Calculated properties

Ba5SrPbSnO2 in P4/mmm
functional: DFT (LDA)
atomic volume: 30.0 Å³/atom

ordered RuGe0.5Si0.5 in P21, (001) facet, 4.8 Å thick film
functional: DFT-PBE
WF: 4.66 eV

Cd2ZnCl6 in C2/m
functional: PBEsol+D3(BJ)
remark: doubtful
hole conductivity effective mass (directional harmonic mean): 1.676 m0

rutile (titania), (100) facet, 4.6 Å thick film
functional: WC
remark: doubtful: it includes the strain energy of another functional's geometry
γ_surf: 0.77 J m-2
expt.: TiO2 (rutile, P42/mnm): mean surface energy = 2.2 J/m² (anhydrous surface)

CrSi2-type tantalum digermanide, (0001) facet, 9.0 Å thick film
functional: r2SCAN+rVV10
remark: doubtful: it includes the strain energy of another functional's geometry
γ_surf: 2.14 J m-2

ordered MoS0.5Se0.5Te in P3m1, neutral selenium vacancy (site 1 of 2), 36-atom supercell, elemental reference states
functional: rev-vdW-DF2
defect formation enthalpy ΔHf: 3.26 eV

wurtzite AlN in P63mc, neutral Al interstitial, under +1% of biaxial strain in the (0001) plane, 36-atom cell
functional: DFT-PBE
remark: doubtful
M_tot per cell: 0.938 Bohr magnetons

Fe2PtNi in Cmmm
functional: r2SCAN+rVV10
mean density of states in a window of roughly ±0.4 eV centred on EF: 0.625 states/eV per atom
DOS spin polarization near EF: -56.68 %
highest spin moment of any atom: 3.110 Bohr magnetons

MgBeZn2S4 in R3m, neutral magnesium vacancy, 32 atoms/cell
functional: DFT-PBEsol
remark: doubtful: the moment doesn't fit the electron count, so bands are partly filled on this k-mesh
M_tot per cell: 0.800 Bohr magnetons
highest spin moment of any atom: 0.143 Bohr magnetons

Fe2S3O12 in R-3, Co substituting for Fe (site 2 of 2), 1 in 4
functional: DFT-PBE
remark: doubtful: it includes the strain energy of another functional's geometry
substitutional energy: 1.59 eV

GeP in C2/m
functional: DFT (LDA)
theoretical minimum direct energy gap: 0.286 eV
expt.: band gap = 0.9 eV

ordered Mg0.5Zn0.5Cl2 in C2/m, zinc-site gallium, 25% Ga doping
functional: PBE+D3(BJ)
a-axis lattice constant: 11.89 Å
cell length b: 3.611 Å
cell parameter along the c axis: 6.252 Å
⟨d⟩ from the doped site to its 6 NNs: 2.593 Å
relative change in volume per atom: 1.794 %

hexagonal close-packed rhodium metal
functional: SCAN
remark: doubtful
average Fermi velocity: 4.092 10⁵ m/s

Ge2SiN4 in I-42d, neutral silicon vacancy, 28 atoms/cell
functional: HSE06@PBE
theoretical widest band gap in the vicinity of the Fermi level: 1.368 eV
theoretical HOMO-LUMO energy gap ΔEHL: 1.332 eV
M_tot per cell: 4 Bohr magnetons
highest spin moment of any atom: 0.261 Bohr magnetons

indium(III) antimonide (InSb), (10-10)-oriented film, t ≈ 12 Å, outermost Sb atoms replaced with As
functional: PBE+D3
theoretical minimum direct energy gap: 0.560 eV

W2Mo2Se5Te3 in Cm
functional: rev-vdW-DF2
a-axis lattice constant: 27.67 Å
cell length b: 3.389 Å
cell parameter along the c axis: 5.853 Å

orthorhombic tin monoselenide in Pnma, nanosheet, 1-layer
functional: rev-vdW-DF2
valence band maximum below the vacuum level: 4.48 eV
expt.: SnSe (orthorhombic (GeS-type, Pnma)): ionisation energy = 4.92 eV ((100) face, XPS secondary cut-off)

HgPb3S4 in Pm-3m
functional: DFT-PBE
remark: doubtful: it includes the strain energy of another functional's geometry
formation energy: -0.38 eV per atom

ordered Mg0.5Cd0.5S0.5Se0.5 in P3m1, neutral magnesium-on-cadmium antisite defect, 36-atom supercell, elemental reference states
functional: DFT (LDA)
remark: doubtful: it includes the strain energy of another functional's geometry
defect formation enthalpy ΔHf: -1.53 eV

ordered Sc0.6In0.4N in Immm, (010) facet, 9.1 Å thick film
functional: MACE-MPA-0 (machine-learned potential)
γ_surf: 1.10 J m-2

TeSe5 in P1, P substituting for Se (site 1 of 5), 1 in 25
functional: DFT-PBE
substitutional energy: 0.65 eV

ordered Mg0.25Cd0.25Zn0.5S in P3m1, (11-20) facet, 3.9 Å thick film
functional: DFT-PBE
theoretical band gap: 3.27 eV

ordered AlAs0.5Sb0.5 in P3m1, (11-20) facet, 12.5 Å thick film
functional: DFT-HSE06
EA: 3.68 eV

VMoS2Se2 in P-6m2, neutral molybdenum vacancy, 24 atoms/cell
functional: PBE+D3(BJ)
mean density of states in a window of roughly ±0.4 eV centred on EF: 0.647 states/eV per atom
DOS spin polarization near EF: 4.61 %
M_tot per cell: 4.578 Bohr magnetons
highest spin moment of any atom: 0.739 Bohr magnetons